Computed values

Task: estimate the r2SCAN meta-GGA result for V9O21(PO4) (I-4).
Answer: atomic volume 11 Å^3/atom

Task: estimate the r2SCAN meta-GGA result for Cr3SnN (P-4m2).
Answer: atomic volume 14 Å^3/atom

Q: What does r²SCAN+U give for Ca3Fe2TiO8 (P2_1)?
A: The atomic volume is 12 Å^3/atom.

Task: estimate the r2SCAN meta-GGA result for Fe4RhIr (C2/m).
Answer: atomic volume 13 Å^3/atom

Task: estimate the r2SCAN meta-GGA result for Ti3Cu3N (Fd-3m).
Answer: atomic volume 12 Å^3/atom

Q: What does r²SCAN+U give for Mo9O25 (Pc)?
A: The atomic volume is 15 Å^3/atom.

Task: estimate the r2SCAN meta-GGA result for Y3Mg2Zn2 (C2/m).
Answer: atomic volume 24 Å^3/atom

Task: estimate the r²SCAN+U result for Ba3NiSn2O9 (P-3m1).
Answer: atomic volume 14 Å^3/atom

Q: What does r2SCAN meta-GGA give for Ca2Ir4GeP3 (P-4m2)?
A: The atomic volume is 16 Å^3/atom.

Q: What does r2SCAN meta-GGA give for Ca2LaSbN (P4/mmm)?
A: The atomic volume is 24 Å^3/atom.

Q: What does r2SCAN meta-GGA give for Ba2Sr7Ca3 (P2/m)?
A: The atomic volume is 56 Å^3/atom.

Q: What does r2SCAN meta-GGA give for Nb4Mo3Fe (Pmmm)?
A: The atomic volume is 16 Å^3/atom.

Task: estimate the r²SCAN+rVV10 result for Cs2PaNp2S6 (C2/m).
Answer: atomic volume 33 Å^3/atom

Q: What does r²SCAN+rVV10 give for CsAs4O6I (P6/mmm)?
A: The atomic volume is 20 Å^3/atom.

Q: What does r2SCAN meta-GGA give for CaCu5-type ThNi5?
A: The atomic volume is 14 Å^3/atom.
Experiment gives it a volume of 14.02 Å³/atom (diffraction).

Q: What does r²SCAN+rVV10 give for C26H18Br2Cl2CuN4O6S2 (P-1)?
A: The atomic volume is 11 Å^3/atom.

Task: estimate the r²SCAN+rVV10 result for CuP4Se3Cl (P21/c).
Answer: atomic volume 24 Å^3/atom

Task: estimate the r2SCAN meta-GGA result for Ga3Sn4 (C2/m).
Answer: atomic volume 24 Å^3/atom

Task: estimate the r²SCAN+rVV10 result for RbTlPu2Cl8 (P2/m).
Answer: atomic volume 33 Å^3/atom

Q: What does r²SCAN+U give for CsCrF3 (I4/mcm)?
A: The atomic volume is 17 Å^3/atom.

Task: estimate the r²SCAN+U result for CeY3(BO3)4 (R32).
Answer: atomic volume 13 Å^3/atom

Q: What does r²SCAN+rVV10 give for Ba2PoI2 (P-3m1)?
A: The atomic volume is 48 Å^3/atom.

Q: What does r2SCAN meta-GGA give for Ca3YS4 (Pmmm)?
A: The atomic volume is 22 Å^3/atom.

Q: What does r2SCAN meta-GGA give for Y3InGe (Fmm2)?
A: The atomic volume is 26 Å^3/atom.